Relaxed structures from a DFT study of interstitial Co in Y2O3 (Ia-3)

They can include metastable forms and reference structures, such as a clean host or a free molecule. Learned potentials proposed many of the starting structures, and made any amorphous part.

A periodic cell (CoO96Y64, charge +1, atomic moments summing to 2 μB), relaxed in r2SCAN:
161
Lattice="-10.6087 -10.6087 0 -10.6087 0 -10.6087 0 -10.6087 -10.6087" pbc="T T T"
O -12.105 -11.993 -20.164
O -14.886 -14.42 -19.846
O -17.295 -16.952 -19.728
Y -13.608 -15.915 -18.57
Y -12.912 -10.609 -18.559
Y -15.908 -13.259 -18.212
Y -10.616 -7.959 -18.213
O -17.292 -14.867 -17.409
O -14.527 -11.651 -17.402
O -9.225 -9.571 -17.401
O -16.95 -19.717 -17.296
O -14.865 -17.401 -17.301
O -11.634 -12.103 -17.283
O -19.731 -17.296 -16.951
O -14.415 -14.53 -16.966
O -12.091 -9.24 -16.934
Y -13.258 -18.214 -15.921
Y -15.911 -15.907 -15.916
Y -10.614 -15.914 -15.905
Y -18.568 -13.604 -15.913
Y -13.269 -12.912 -15.923
Y -15.913 -10.61 -15.912
Y -10.601 -10.603 -15.913
Y -7.945 -8.286 -15.925
Y -10.611 -5.305 -15.906
O -14.411 -19.835 -14.874
O -17.399 -17.283 -14.877
O -12.113 -14.538 -14.863
O -14.423 -9.224 -14.871
O -9.06 -12.009 -14.781
O -11.646 -17.402 -14.53
O -16.956 -14.417 -14.537
O -14.868 -12.102 -14.537
O -9.558 -9.104 -14.537
O -11.661 -6.802 -14.529
O -14.53 -16.952 -14.428
O -19.841 -14.869 -14.416
O -9.209 -14.783 -14.367
O -11.992 -11.634 -14.431
O -6.667 -9.544 -14.421
Y -15.901 -18.55 -13.609
Y -10.714 -13.255 -13.586
Y -18.221 -15.913 -13.264
Y -12.931 -15.926 -13.251
Co -7.951 -13.258 -13.261
Y -13.613 -10.606 -13.263
Y -2.98 -10.597 -13.271
Y -8.282 -10.502 -13.254
Y -12.907 -5.309 -13.258
Y -10.619 -18.582 -12.912
Y -15.912 -13.265 -12.918
Y -5.196 -13.268 -12.934
Y -10.618 -7.948 -12.911
O -6.704 -11.742 -12.156
O -11.99 -20.18 -12.094
O -9.245 -16.979 -12.099
O -14.543 -14.878 -12.096
O -17.288 -11.654 -12.105
O -11.979 -9.583 -12.102
O -9.232 -6.349 -12.101
O -11.673 -14.423 -11.972
O -9.477 -12.154 -12.008
O -20.172 -12.106 -11.984
O -14.859 -9.112 -11.991
O -4.265 -9.121 -11.991
O -6.349 -6.801 -11.988
O -11.652 -3.812 -11.984
O -17.409 -14.538 -11.652
O -6.85 -14.514 -11.739
O -14.415 -11.989 -11.654
O -3.798 -11.985 -11.657
O -12.109 -17.297 -11.647
O -9.126 -9.224 -11.632
O -12.097 -6.69 -11.65
Y -7.966 -18.237 -10.596
Y -10.618 -15.924 -10.598
Y -13.276 -13.61 -10.598
Y -18.561 -12.919 -10.608
Y -15.909 -10.609 -10.615
Y -10.608 -10.617 -10.602
Y -5.296 -10.608 -10.615
Y -13.255 -8.305 -10.608
Y -2.653 -8.309 -10.6
Y -7.958 -7.604 -10.605
Y -10.607 -5.304 -10.609
Y -5.31 -5.308 -10.608
Y -13.251 -3.003 -10.598
Y -10.608 -0.007 -10.605
Y -7.95 -12.936 -10.501
O -12.096 -11.993 -9.57
O -17.398 -9.227 -9.57
O -6.797 -9.239 -9.583
O -14.429 -6.675 -9.586
O -3.816 -6.693 -9.56
O -9.115 -3.929 -9.564
O -9.117 -14.551 -9.543
O -9.57 -17.415 -9.225
O -14.874 -14.428 -9.226
O -16.948 -12.097 -9.239
O -6.328 -12.091 -9.224
O -11.63 -9.127 -9.238
O -1.047 -9.122 -9.22
O -9.566 -6.794 -9.223
O -11.991 -14.875 -9.107
O -9.232 -11.659 -9.103
O -14.525 -9.562 -9.121
O -3.934 -9.588 -9.125
O -6.686 -6.358 -9.111
O -11.993 -4.263 -9.119
O -9.229 -1.047 -9.112
Y -10.62 -13.272 -8.285
Y -15.904 -7.955 -8.308
Y -5.303 -7.962 -8.304
Y -10.611 -2.655 -8.309
Y -18.216 -10.599 -7.972
Y -12.909 -10.601 -7.958
Y -8.305 -5.315 -7.965
Y -3.003 -5.313 -7.954
Y -8.304 -15.925 -7.94
Y -7.606 -10.599 -7.947
Y -10.608 -7.952 -7.609
Y -5.291 -2.643 -7.628
O -14.529 -11.648 -6.805
O -9.225 -9.556 -6.801
O -1.387 -6.353 -6.791
O -11.978 -6.327 -6.787
O -6.68 -4.255 -6.809
O -9.572 -14.427 -6.673
O -11.646 -12.095 -6.686
O -6.345 -9.12 -6.689
O -4.282 -6.788 -6.674
O -9.584 -3.824 -6.689
O -12.095 -9.222 -6.351
O -6.795 -1.364 -6.37
O -6.796 -11.985 -6.348
O -9.114 -6.676 -6.33
O -3.816 -3.922 -6.342
Y -7.962 -2.979 -5.411
Y -13.244 -12.913 -5.315
Y -15.903 -10.6 -5.313
Y -10.601 -10.606 -5.305
Y -7.953 -8.31 -5.308
Y -2.657 -7.609 -5.304
Y -5.304 -5.298 -5.31
O -9.111 -11.985 -4.26
O -6.786 -6.69 -4.279
O -1.496 -3.926 -4.258
O -9.562 -9.113 -3.925
O -6.435 -3.758 -3.903
O -4.238 -1.492 -3.94
O -11.977 -11.645 -3.817
O -6.679 -9.565 -3.812
O -3.933 -6.331 -3.81
Y -10.608 -13.258 -2.995
Y -5.294 -7.966 -3.001
Y -7.63 -5.411 -2.658
Y -8.299 -10.609 -2.648
O -3.918 -4.281 -1.481
O -6.353 -6.81 -1.375
O -9.121 -9.24 -1.036
Y -5.311 -5.311 0.001

A periodic cell (CoO96Y64, charge -1), relaxed in r2SCAN with forces of up to 0.11 eV/Å left:
161
Lattice="-10.6087 -10.6087 0 -10.6087 0 -10.6087 0 -10.6087 -10.6087" pbc="T T T"
O -12.141 -12.004 -20.213
O -14.881 -14.428 -19.84
O -17.287 -16.954 -19.714
Y -13.605 -15.908 -18.565
Y -12.862 -10.609 -18.565
Co -9.773 -10.612 -18.563
Y -15.9 -13.251 -18.22
Y -10.62 -7.929 -18.238
O -17.283 -14.86 -17.404
O -14.535 -11.646 -17.405
O -16.923 -19.698 -17.271
O -14.859 -17.401 -17.292
O -11.714 -12.168 -17.264
O -9.258 -9.425 -17.253
O -14.424 -14.54 -16.954
O -19.709 -17.245 -16.941
O -12.141 -9.214 -16.917
Y -15.888 -21.21 -15.892
Y -13.256 -18.216 -15.91
Y -15.911 -15.914 -15.915
Y -18.558 -13.603 -15.913
Y -13.277 -12.93 -15.899
Y -10.621 -10.621 -15.898
Y -7.963 -8.275 -15.881
O -14.399 -19.832 -14.857
O -17.391 -17.279 -14.854
O -12.102 -14.547 -14.865
O -14.427 -9.219 -14.861
O -9.111 -11.992 -14.838
O -11.65 -17.41 -14.537
O -16.947 -14.418 -14.537
O -14.887 -12.089 -14.53
O -9.553 -9.115 -14.485
O -11.647 -6.79 -14.527
O -14.529 -16.952 -14.42
O -19.832 -14.864 -14.416
O -9.232 -14.875 -14.423
O -12 -11.676 -14.394
O -6.67 -9.56 -14.406
Y -15.904 -18.563 -13.601
Y -10.607 -13.265 -13.602
Y -18.217 -15.913 -13.261
Y -12.912 -15.913 -13.261
Y -13.602 -10.606 -13.268
Y -8.298 -10.608 -13.252
Y -2.993 -10.613 -13.252
Y -12.919 -5.304 -13.261
Y -10.607 -18.562 -12.919
Y -15.904 -13.264 -12.92
Y -5.31 -13.265 -12.921
Y -10.606 -7.96 -12.91
O -12 -20.151 -12.126
O -9.231 -16.953 -12.098
O -14.53 -14.875 -12.101
O -17.28 -11.658 -12.115
O -6.681 -11.657 -12.096
O -11.985 -9.569 -12.097
O -9.224 -6.354 -12.105
O -11.65 -14.417 -11.984
O -20.162 -12.102 -12.035
O -9.568 -12.105 -11.975
O -14.859 -9.114 -11.991
O -4.279 -9.13 -11.992
O -6.338 -6.8 -11.984
O -11.647 -3.82 -11.994
O -12.102 -17.28 -11.657
O -17.392 -14.548 -11.667
O -14.4 -11.994 -11.664
O -3.818 -11.999 -11.66
O -12.104 -6.685 -11.652
O -6.802 -14.536 -11.649
O -9.115 -9.235 -11.629
Y -10.621 -21.204 -10.62
Y -7.968 -18.243 -10.587
Y -10.606 -15.911 -10.61
Y -13.256 -13.612 -10.61
Y -18.573 -12.944 -10.639
Y -7.955 -12.914 -10.606
Y -15.889 -10.617 -10.629
Y -10.607 -10.612 -10.605
Y -5.292 -10.619 -10.599
Y -13.256 -8.302 -10.613
Y -2.67 -8.288 -10.623
Y -7.949 -7.616 -10.609
Y -10.605 -5.314 -10.609
Y -5.302 -5.304 -10.605
Y -13.265 -3.01 -10.614
O -9.116 -14.523 -9.565
O -12.103 -11.991 -9.564
O -17.318 -9.209 -9.614
O -6.795 -9.235 -9.566
O -14.414 -6.682 -9.568
O -3.816 -6.678 -9.567
O -9.101 -3.975 -9.58
O -1.109 -9.047 -9.258
O -9.259 -1.187 -9.265
O -9.562 -17.367 -9.227
O -14.859 -14.425 -9.23
O -16.924 -12.128 -9.25
O -6.35 -12.107 -9.226
O -11.648 -9.116 -9.231
O -9.563 -6.819 -9.232
O -11.985 -14.87 -9.112
O -9.23 -11.649 -9.11
O -14.515 -9.571 -9.118
O -3.928 -9.572 -9.116
O -6.674 -6.358 -9.117
O -11.998 -4.29 -9.134
Y -10.607 -13.259 -8.301
Y -5.291 -7.967 -8.301
Y -15.892 -7.947 -8.311
Y -10.621 -2.683 -8.283
Y -8.295 -15.901 -7.952
Y -18.036 -10.608 -7.956
Y -12.908 -10.609 -7.956
Y -7.608 -10.609 -7.956
Y -8.296 -5.318 -7.96
Y -2.996 -5.311 -7.955
Y -10.607 -7.959 -7.611
Y -5.284 -2.663 -7.601
O -14.514 -11.648 -6.794
O -9.23 -9.57 -6.803
O -11.985 -6.349 -6.801
O -1.389 -6.32 -6.779
O -6.679 -4.264 -6.807
O -9.562 -14.401 -6.68
O -11.648 -12.103 -6.681
O -6.35 -9.112 -6.686
O -4.272 -6.791 -6.681
O -9.562 -3.852 -6.685
O -6.794 -11.984 -6.346
O -12.103 -9.228 -6.348
O -9.116 -6.696 -6.347
O -3.805 -3.928 -6.344
O -6.709 -1.399 -6.299
Y -10.604 -15.906 -5.303
Y -13.256 -12.917 -5.3
Y -10.607 -10.606 -5.306
Y -5.292 -10.6 -5.313
Y -7.955 -8.305 -5.306
Y -2.656 -7.599 -5.299
Y -10.606 -5.308 -5.303
Y -5.313 -5.297 -5.298
Y -7.968 -2.974 -5.326
O -9.115 -11.983 -4.283
O -6.803 -6.682 -4.263
O -1.495 -3.925 -4.261
O -9.568 -9.113 -3.937
O -6.357 -3.807 -3.93
O -4.25 -1.496 -3.921
O -11.984 -11.649 -3.815
O -6.681 -9.562 -3.816
O -3.937 -6.339 -3.802
Y -10.606 -13.258 -3.002
Y -5.31 -7.953 -2.991
Y -8.299 -10.611 -2.66
Y -7.614 -5.305 -2.652
O -3.937 -4.271 -1.502
O -6.357 -6.803 -1.374
O -9.111 -9.226 -1.074
Y -5.313 -5.312 -0.005

A periodic cell (CoO96Y64, charge -3, atomic moments summing to 1 μB), relaxed in r2SCAN:
161
Lattice="-10.6087 -10.6087 0 -10.6087 0 -10.6087 0 -10.6087 -10.6087" pbc="T T T"
O -12.136 -11.976 -20.203
O -14.879 -14.418 -19.84
O -17.289 -16.958 -19.708
Y -13.597 -15.898 -18.568
Y -12.898 -10.611 -18.565
Co -9.66 -10.607 -18.567
Y -10.59 -7.993 -18.283
Y -15.92 -13.254 -18.226
O -17.297 -14.863 -17.4
O -14.587 -11.646 -17.406
O -16.907 -19.692 -17.263
O -14.856 -17.397 -17.292
O -11.84 -12.231 -17.26
O -9.24 -9.419 -17.215
O -14.449 -14.549 -16.96
O -19.7 -17.243 -16.943
O -12.133 -9.245 -16.927
Y -10.597 -10.693 -15.971
Y -13.259 -18.221 -15.911
Y -15.924 -15.922 -15.923
Y -10.611 -15.918 -15.908
Y -18.568 -13.602 -15.914
Y -13.316 -12.952 -15.883
Y -7.974 -8.277 -15.87
O -12.113 -14.561 -14.859
O -14.435 -9.22 -14.868
O -14.391 -19.832 -14.843
O -17.393 -17.281 -14.847
O -9.109 -12.009 -14.809
O -11.662 -17.414 -14.536
O -16.949 -14.421 -14.542
O -14.911 -12.071 -14.522
O -9.554 -9.129 -14.478
O -11.651 -6.795 -14.529
O -14.537 -16.951 -14.429
O -19.836 -14.868 -14.42
O -9.237 -14.876 -14.428
O -12.008 -11.701 -14.396
O -6.666 -9.563 -14.403
Y -15.908 -18.562 -13.591
Y -10.616 -13.269 -13.598
Y -18.228 -15.916 -13.262
Y -12.929 -15.918 -13.257
Y -13.588 -10.603 -13.284
Y -8.304 -10.609 -13.258
Y -12.922 -5.307 -13.26
Y -2.98 -10.617 -13.237
Y -10.614 -18.561 -12.924
Y -15.912 -13.262 -12.927
Y -5.311 -13.27 -12.928
Y -10.604 -7.963 -12.923
O -12.007 -20.129 -12.123
O -9.236 -16.953 -12.091
O -14.537 -14.87 -12.099
O -17.275 -11.656 -12.116
O -6.689 -11.668 -12.099
O -11.983 -9.566 -12.098
O -9.229 -6.351 -12.1
O -11.661 -14.417 -11.984
O -20.162 -12.092 -12.044
O -9.575 -12.108 -11.971
O -4.304 -9.154 -11.999
O -14.846 -9.113 -11.995
O -6.348 -6.803 -11.98
O -11.653 -3.817 -11.994
O -12.107 -17.271 -11.657
O -17.394 -14.549 -11.679
O -6.805 -14.54 -11.652
O -14.39 -11.995 -11.678
O -3.825 -12.001 -11.653
O -12.101 -6.681 -11.651
O -9.121 -9.236 -11.629
Y -10.594 -21.135 -10.553
Y -7.991 -18.278 -10.551
Y -10.608 -15.91 -10.613
Y -13.259 -13.607 -10.61
Y -18.58 -12.948 -10.648
Y -7.962 -12.922 -10.609
Y -15.873 -10.618 -10.639
Y -10.61 -10.612 -10.61
Y -5.307 -10.624 -10.6
Y -13.248 -8.295 -10.614
Y -2.708 -8.268 -10.638
Y -7.962 -7.619 -10.605
Y -10.611 -5.294 -10.597
Y -5.312 -5.302 -10.602
Y -13.247 -2.99 -10.599
O -9.124 -14.516 -9.568
O -12.102 -11.991 -9.564
O -17.263 -9.204 -9.633
O -6.813 -9.239 -9.568
O -14.412 -6.676 -9.57
O -3.836 -6.673 -9.557
O -9.093 -3.975 -9.579
O -16.902 -12.133 -9.258
O -1.227 -8.994 -9.258
O -9.236 -1.188 -9.308
O -9.574 -17.336 -9.229
O -14.853 -14.432 -9.23
O -6.366 -12.109 -9.228
O -11.641 -9.118 -9.232
O -9.573 -6.81 -9.229
O -11.988 -14.872 -9.117
O -9.238 -11.65 -9.114
O -14.498 -9.569 -9.122
O -3.977 -9.576 -9.116
O -6.688 -6.361 -9.12
O -11.999 -4.276 -9.128
Y -10.612 -13.264 -8.298
Y -5.31 -7.966 -8.294
Y -15.88 -7.945 -8.31
Y -10.587 -2.616 -8.238
Y -8.302 -15.905 -7.955
Y -17.983 -10.611 -7.958
Y -12.908 -10.611 -7.956
Y -7.626 -10.61 -7.957
Y -8.299 -5.313 -7.958
Y -2.987 -5.321 -7.951
Y -10.611 -7.956 -7.613
Y -5.273 -2.67 -7.605
O -14.5 -11.648 -6.789
O -9.239 -9.571 -6.8
O -11.99 -6.35 -6.797
O -1.39 -6.337 -6.784
O -6.681 -4.264 -6.809
O -9.572 -14.408 -6.682
O -11.641 -12.102 -6.68
O -6.367 -9.114 -6.685
O -4.27 -6.801 -6.679
O -9.576 -3.883 -6.684
O -6.814 -11.983 -6.347
O -12.104 -9.229 -6.348
O -9.126 -6.703 -6.343
O -3.806 -3.934 -6.34
O -6.657 -1.409 -6.28
Y -7.99 -2.944 -5.361
Y -13.249 -12.926 -5.3
Y -15.876 -10.603 -5.272
Y -10.611 -10.608 -5.302
Y -5.308 -10.598 -5.312
Y -7.961 -8.298 -5.303
Y -2.639 -7.622 -5.311
Y -5.317 -5.301 -5.299
Y -0.002 -5.316 -5.315
O -9.122 -11.985 -4.287
O -6.804 -6.682 -4.257
O -1.493 -3.931 -4.261
O -9.575 -9.113 -3.943
O -6.363 -3.809 -3.934
O -4.238 -1.499 -3.916
O -11.985 -11.655 -3.813
O -6.688 -9.553 -3.814
O -3.935 -6.344 -3.808
Y -10.604 -13.258 -2.991
Y -5.31 -7.951 -2.983
Y -8.303 -10.613 -2.656
Y -7.628 -5.306 -2.651
O -3.935 -4.269 -1.496
O -6.363 -6.804 -1.367
O -9.107 -9.213 -1.108
Y -5.317 -5.312 -0.004

A periodic cell (CoO96Y64, charge -2, atomic moments summing to 0.5 μB), relaxed in r2SCAN:
161
Lattice="-10.6087 -10.6087 0 -10.6087 0 -10.6087 0 -10.6087 -10.6087" pbc="T T T"
O -12.129 -11.977 -20.201
O -14.877 -14.416 -19.839
O -17.285 -16.954 -19.707
Y -13.597 -15.897 -18.569
Y -12.894 -10.609 -18.566
Co -9.648 -10.61 -18.565
Y -10.585 -7.99 -18.28
Y -15.917 -13.251 -18.221
O -17.294 -14.86 -17.402
O -14.583 -11.64 -17.407
O -16.897 -19.691 -17.263
O -14.854 -17.395 -17.291
O -11.828 -12.217 -17.266
O -9.237 -9.415 -17.219
O -14.444 -14.547 -16.959
O -19.696 -17.239 -16.94
O -12.129 -9.241 -16.93
Y -10.586 -10.688 -15.968
Y -13.255 -18.216 -15.913
Y -15.92 -15.919 -15.922
Y -18.567 -13.605 -15.915
Y -13.309 -12.945 -15.887
Y -7.967 -8.277 -15.872
O -12.107 -14.558 -14.864
O -14.43 -9.222 -14.87
O -14.383 -19.83 -14.844
O -17.391 -17.277 -14.846
O -9.101 -12.005 -14.802
O -11.658 -17.413 -14.539
O -16.948 -14.416 -14.542
O -14.909 -12.073 -14.524
O -9.544 -9.123 -14.475
O -11.643 -6.793 -14.528
O -14.534 -16.953 -14.423
O -19.831 -14.866 -14.417
O -9.232 -14.875 -14.428
O -12.002 -11.698 -14.397
O -6.663 -9.565 -14.402
Y -15.908 -18.567 -13.601
Y -10.609 -13.267 -13.599
Y -18.218 -15.913 -13.261
Y -12.917 -15.913 -13.261
Y -13.587 -10.604 -13.284
Y -8.302 -10.608 -13.252
Y -12.912 -5.304 -13.261
Y -2.978 -10.614 -13.238
Y -10.609 -18.559 -12.924
Y -15.908 -13.26 -12.921
Y -5.306 -13.268 -12.923
Y -10.599 -7.964 -12.917
O -12.002 -20.128 -12.125
O -9.232 -16.952 -12.094
O -14.534 -14.873 -12.1
O -17.271 -11.652 -12.12
O -6.684 -11.667 -12.099
O -11.978 -9.568 -12.099
O -9.223 -6.351 -12.105
O -11.657 -14.413 -11.983
O -20.153 -12.095 -12.047
O -9.575 -12.106 -11.967
O -14.84 -9.108 -11.998
O -4.301 -9.146 -11.998
O -6.34 -6.802 -11.981
O -11.643 -3.816 -11.994
O -12.107 -17.268 -11.659
O -17.391 -14.549 -11.676
O -14.384 -11.996 -11.677
O -3.821 -11.996 -11.652
O -12.1 -6.682 -11.654
O -6.802 -14.536 -11.65
O -9.116 -9.235 -11.623
Y -10.587 -21.138 -10.554
Y -7.988 -18.276 -10.551
Y -10.603 -15.907 -10.613
Y -13.255 -13.61 -10.609
Y -18.576 -12.94 -10.65
Y -7.96 -12.913 -10.609
Y -15.869 -10.615 -10.64
Y -10.605 -10.611 -10.608
Y -5.308 -10.621 -10.601
Y -13.243 -8.3 -10.615
Y -2.7 -8.273 -10.636
Y -7.959 -7.614 -10.607
Y -10.606 -5.298 -10.599
Y -5.312 -5.299 -10.601
Y -13.243 -2.991 -10.6
O -9.117 -14.512 -9.566
O -12.101 -11.989 -9.565
O -17.256 -9.199 -9.635
O -6.816 -9.237 -9.566
O -14.405 -6.677 -9.573
O -3.836 -6.671 -9.563
O -9.088 -3.979 -9.582
O -16.898 -12.134 -9.259
O -1.22 -9 -9.257
O -9.238 -1.195 -9.303
O -9.573 -17.332 -9.228
O -14.853 -14.431 -9.231
O -6.363 -12.109 -9.226
O -11.637 -9.114 -9.232
O -9.57 -6.817 -9.23
O -11.985 -14.866 -9.112
O -9.234 -11.646 -9.109
O -14.492 -9.572 -9.12
O -3.975 -9.578 -9.115
O -6.685 -6.358 -9.12
O -11.994 -4.28 -9.129
Y -10.606 -13.259 -8.303
Y -5.309 -7.968 -8.301
Y -15.875 -7.944 -8.316
Y -10.585 -2.621 -8.242
Y -8.302 -15.903 -7.954
Y -17.975 -10.609 -7.956
Y -12.896 -10.608 -7.957
Y -7.618 -10.609 -7.956
Y -8.303 -5.316 -7.959
Y -2.987 -5.321 -7.952
Y -10.606 -7.958 -7.61
Y -5.266 -2.665 -7.598
O -14.491 -11.646 -6.793
O -9.235 -9.572 -6.805
O -11.986 -6.351 -6.802
O -1.385 -6.329 -6.784
O -6.677 -4.263 -6.815
O -9.57 -14.402 -6.683
O -11.637 -12.103 -6.682
O -6.363 -9.109 -6.686
O -4.268 -6.802 -6.683
O -9.574 -3.887 -6.686
O -6.815 -11.982 -6.347
O -12.101 -9.228 -6.348
O -9.118 -6.706 -6.346
O -3.797 -3.932 -6.34
O -6.647 -1.409 -6.277
Y -7.989 -2.941 -5.364
Y -10.605 -15.919 -5.314
Y -13.243 -12.918 -5.299
Y -15.869 -10.602 -5.274
Y -10.605 -10.607 -5.306
Y -5.307 -10.597 -5.312
Y -7.96 -8.305 -5.303
Y -2.634 -7.619 -5.312
Y -10.604 -5.311 -5.301
Y -5.314 -5.299 -5.3
O -9.116 -11.983 -4.29
O -6.802 -6.683 -4.263
O -1.491 -3.927 -4.26
O -9.575 -9.112 -3.946
O -6.358 -3.804 -3.936
O -4.232 -1.501 -3.915
O -11.978 -11.649 -3.815
O -6.684 -9.551 -3.814
O -3.93 -6.34 -3.808
Y -10.599 -13.254 -2.997
Y -5.306 -7.95 -2.99
Y -8.302 -10.611 -2.661
Y -7.619 -5.304 -2.652
O -3.93 -4.269 -1.497
O -6.357 -6.805 -1.368
O -9.101 -9.213 -1.112
Y -5.314 -5.31 -0.004

A periodic cell (CoO96Y64, atomic moments summing to 1 μB), relaxed in r2SCAN:
161
Lattice="-10.6087 -10.6087 0 -10.6087 0 -10.6087 0 -10.6087 -10.6087" pbc="T T T"
O -12.107 -11.99 -20.174
O -14.874 -14.419 -19.839
O -17.292 -16.955 -19.721
Y -13.612 -15.916 -18.565
Y -12.93 -10.609 -18.566
Co -9.868 -10.609 -18.565
Y -15.917 -13.256 -18.222
Y -10.638 -7.877 -18.248
O -17.29 -14.863 -17.405
O -14.55 -11.651 -17.405
O -16.931 -19.709 -17.279
O -14.868 -17.402 -17.292
O -11.705 -12.145 -17.274
O -9.255 -9.455 -17.308
O -19.721 -17.257 -16.952
O -14.428 -14.539 -16.958
O -12.106 -9.227 -16.957
Y -13.261 -18.22 -15.915
Y -15.915 -15.911 -15.915
Y -18.563 -13.599 -15.914
Y -13.28 -12.932 -15.905
Y -5.284 -10.609 -15.884
Y -7.959 -8.275 -15.887
Y -10.636 -10.63 -15.848
O -14.41 -19.835 -14.859
O -17.403 -17.284 -14.863
O -12.1 -14.545 -14.867
O -14.42 -9.229 -14.871
O -9.119 -11.991 -14.844
O -11.657 -17.408 -14.538
O -16.954 -14.42 -14.536
O -14.882 -12.095 -14.534
O -9.56 -9.117 -14.51
O -11.647 -6.796 -14.535
O -14.536 -16.954 -14.422
O -19.835 -14.865 -14.416
O -9.229 -14.871 -14.422
O -11.997 -11.677 -14.394
O -6.681 -9.557 -14.412
Y -15.909 -18.561 -13.6
Y -10.605 -13.275 -13.592
Y -18.22 -15.913 -13.261
Y -12.92 -15.913 -13.261
Y -13.605 -10.607 -13.265
Y -2.997 -10.61 -13.257
Y -12.915 -5.304 -13.261
Y -8.297 -10.61 -13.249
Y -10.605 -18.551 -12.93
Y -15.91 -13.264 -12.922
Y -5.306 -13.263 -12.917
Y -10.607 -7.958 -12.913
O -11.998 -20.149 -12.127
O -9.229 -16.954 -12.1
O -14.536 -14.872 -12.101
O -17.289 -11.66 -12.11
O -6.68 -11.654 -12.1
O -11.984 -9.569 -12.106
O -9.226 -6.352 -12.106
O -11.657 -14.418 -11.985
O -20.169 -12.1 -12.013
O -9.565 -12.106 -11.98
O -14.858 -9.112 -11.995
O -4.273 -9.122 -11.989
O -6.345 -6.797 -11.986
O -11.647 -3.813 -11.988
O -12.1 -17.281 -11.655
O -17.404 -14.542 -11.659
O -6.8 -14.533 -11.653
O -14.41 -11.991 -11.663
O -3.811 -11.989 -11.651
O -12.102 -6.686 -11.657
O -9.114 -9.234 -11.643
Y -7.971 -18.235 -10.593
Y -10.603 -15.9 -10.617
Y -5.312 -15.911 -10.612
Y -13.261 -13.606 -10.607
Y -18.568 -12.943 -10.635
Y -7.956 -12.913 -10.606
Y -15.893 -10.608 -10.639
Y -10.607 -10.611 -10.609
Y -5.306 -10.612 -10.605
Y -13.251 -8.303 -10.611
Y -2.671 -8.284 -10.618
Y -7.954 -7.618 -10.609
Y -10.606 -5.319 -10.615
Y -5.306 -5.306 -10.607
Y -13.261 -2.998 -10.612
O -9.115 -14.521 -9.566
O -12.102 -11.988 -9.566
O -17.34 -9.215 -9.597
O -6.802 -9.235 -9.566
O -14.417 -6.68 -9.574
O -3.819 -6.678 -9.565
O -9.113 -3.96 -9.57
O -9.568 -17.365 -9.232
O -14.868 -14.424 -9.23
O -16.932 -12.116 -9.243
O -6.351 -12.102 -9.229
O -11.648 -9.118 -9.231
O -1.097 -9.072 -9.248
O -9.564 -6.813 -9.232
O -9.256 -1.154 -9.214
O -11.987 -14.872 -9.116
O -9.232 -11.649 -9.114
O -14.524 -9.569 -9.122
O -3.942 -9.566 -9.118
O -6.681 -6.353 -9.117
O -12.002 -4.292 -9.13
Y -10.609 -13.258 -8.302
Y -5.308 -7.961 -8.301
Y -15.89 -7.939 -8.315
Y -10.638 -2.732 -8.274
Y -8.296 -15.893 -7.958
Y -18.022 -10.608 -7.957
Y -12.913 -10.608 -7.957
Y -7.616 -10.609 -7.957
Y -8.296 -5.324 -7.956
Y -3.004 -5.302 -7.957
Y -10.609 -7.959 -7.612
Y -5.282 -2.669 -7.599
O -14.525 -11.648 -6.792
O -9.232 -9.569 -6.8
O -11.987 -6.345 -6.798
O -1.393 -6.316 -6.784
O -6.684 -4.262 -6.801
O -9.564 -14.404 -6.681
O -11.648 -12.099 -6.683
O -6.351 -9.115 -6.685
O -4.265 -6.798 -6.683
O -9.568 -3.852 -6.681
O -6.801 -11.983 -6.348
O -12.102 -9.229 -6.347
O -9.115 -6.696 -6.347
O -3.808 -3.928 -6.34
O -6.732 -1.392 -6.317
Y -10.606 -15.898 -5.298
Y -13.251 -12.914 -5.303
Y -10.607 -10.606 -5.305
Y -5.306 -10.605 -5.309
Y -7.956 -8.304 -5.307
Y -2.653 -7.61 -5.302
Y -10.604 -5.317 -5.297
Y -5.312 -5.306 -5.302
Y -7.971 -2.981 -5.321
O -9.114 -11.983 -4.271
O -6.8 -6.684 -4.26
O -1.493 -3.922 -4.257
O -9.565 -9.112 -3.934
O -6.357 -3.804 -3.931
O -4.25 -1.496 -3.918
O -11.984 -11.648 -3.808
O -6.68 -9.563 -3.813
O -3.929 -6.345 -3.81
Y -10.607 -13.259 -3.001
Y -5.306 -7.954 -2.996
Y -8.297 -10.608 -2.664
Y -7.614 -5.304 -2.652
O -3.929 -4.264 -1.495
O -6.357 -6.804 -1.373
O -9.12 -9.226 -1.07
Y -10.637 -10.587 -0.065
